DFT results

* AsAuMg [F-43m]: r2SCAN crystal density 8.17 g/cc, decomposition energy (negative if stable) 43 meV atom⁻¹, cohesion energy 3.11 eV atom⁻¹, total DOS at the Fermi energy 0.11 per eV per atom
* H in Cu (c_Ca = 100 ppm, T = 260 °C): VASP (PBEsol) activation energy for migration 0.410 eV, trap binding energy 0.172 eV, log10 of the effective diffusion coefficient in m² s⁻¹ -10.17
* S2ScTl (01-11) surface [P3m1]: r2SCAN+rVV10 surface energy per unit area 0.5 J m⁻²
* CaMn4Al8 [I4/mmm]: r2SCAN E_f -0.3 eV atom⁻¹
* Ge2O3Cl2 [P321]: r2SCAN volume per atom 26 Å³ per atom
* BAs doped to 10^18.75 cm⁻³ with beryllium and grown at 900 °C in 10^0 bar of hydrogen with the anion chemical potential a fraction 1 of the way from the anion-poor to the anion-rich limit: our DFT code (r2SCAN) log10 of the hole concentration in cm⁻³ 18.75, supersaturation of the dopant -0.358 eV
* IrMoPd [P2/m]: r2SCAN volume per atom 15 Å³ per atom
* L10 PtZn [P4/mmm], neutral Zn vacancy, Zn-rich: r2SCAN defect formation enthalpy ΔH_f 1.8 eV
* CaBeF4 [I41/amd]: r2SCAN crystal density 2.89 g/cc, decomposition energy (negative if stable) -32 meV atom⁻¹, cohesion energy 5.47 eV atom⁻¹
* BaMg4Si3 [P4/mmm], (102) surface: r2SCAN (remark: on (102), nearest to Ba and Si) r²SCAN barrier height E_b for dissociative chemisorption of gaseous H2 0.42 eV, r2SCAN activation energy for dissociation of adsorbed H2 0.50 eV, DFT-r2SCAN transition-state energy for bond cleavage in H2 0.42 eV, r2SCAN energy of H2 fragments coadsorbed on neighboring sites 0.23 eV
* Si: the Si(001) surface with 1 F, 1 Si and 1 H added, structure 306ae6: our DFT code (PBEsol) energy relative to the initial configuration -1.57 eV
* DyFeSi [P4/nmm]: r2SCAN (remark: 4f moments left out) maximum local moment m_max 2.34 Bohr magnetons, magnetic polarization J 0.00 T, absolute DOS spin polarization at E_F 0.0 %, energy by which FM order is favored over the best competing order -18 meV per magnetic atom [measured: saturation moment per atom = 1.73 μB (PbFCl type)]
* BrFPb (001) surface [P4/nmm]: r2SCAN+rVV10 ionization potential (IP) 7.4 eV
* SiTa2 (101) surface [I4/mcm]: r2SCAN+rVV10 electron work function 4.1 eV
* Hf6Mg2Na2Tc5 [I4/mmm]: r2SCAN+rVV10 net spin moment 0.0 μB per atom
* B4Ir3Ti [P63/m]: r2SCAN net spin moment 0.0 μB per atom
* GaLiO2 [I41/amd]: r2SCAN hole self-trapping energy 0.51 eV, ε_STH − ε_VBM 1.65 eV
* Zr impurity in Cu at 244 °C and −1.5 GPa: PBEsol barriers and modes in the five-frequency model (remark: positive pressure is hydrostatic tension) log10 of the impurity diffusion coefficient in cm² s⁻¹ -18.64
* CdCl3Cs [P63/mmc]: TASK calculated energy band gap 5.8 eV [measured: CdCl3Cs (hexagonal perovskite, P63/mmc): optical gap = 5.13 eV (nanostructure, diffuse reflectance UV-vis)]
* AsCuSiZr (001) surface [P4/nmm]: RPBE hydrogen adsorption energy calculated with the RPBE functional -0.40 eV, DFT-RPBE CH3 adsorption energy 0.47 eV, RPBE adsorption energy difference ΔE_H − ΔE_CH3 -0.86 eV
* MoPt2-type Pt2V (013) surface: PBE electron work function 5.1 eV
* Na3LuI6 [C2]: r2SCAN+rVV10 crystal density 4.53 g/cc, decomposition energy (negative if stable) 12 meV atom⁻¹, cohesion energy 3.16 eV atom⁻¹
* Cs2Zn3O4 [C2/c]: r2SCAN+rVV10 volume per atom 16 Å³ per atom
* BiNa2O6Ta [R3]: r2SCAN+rVV10 volume per atom 12 Å³ per atom
* IrSi3Th (110) surface [I4mm]: r2SCAN+rVV10 surface energy per unit area 1.7 J m⁻²
* CrVO4-type InO4P, gap: HSE06, wavelength: 589, thickness: 500: r2SCAN with independent particles and HSE06's gap, at 589 nm real part of the refractive index at 589 nm (provided the direct gap exceeds the photon energy) 1.72, birefringence Δn at 589 nm for a photon energy below the direct gap 0.048
* Hf2NS2 [R-3m]: r2SCAN crystal density 8.16 g/cc, cohesion energy 6.43 eV atom⁻¹, total DOS at the Fermi energy 0.21 per eV per atom
* rocksalt BaS: r2SCAN modulus of rigidity (G) 26 GPa, Young's modulus 65 GPa
* KZnP [P63/mmc]: r2SCAN+rVV10 volume per atom 24 Å³ per atom [measured: volume = 24.48 Å³/atom (diffraction)]
* InMg2 (010) surface [Cmcm]: r2SCAN surface energy per unit area 0.5 J m⁻²
* Au2OZr6 [I4/mmm]: r2SCAN net spin moment 0.0 μB per atom
* AlTaO4 [I41md]: r2SCAN+rVV10 bulk modulus B 243 GPa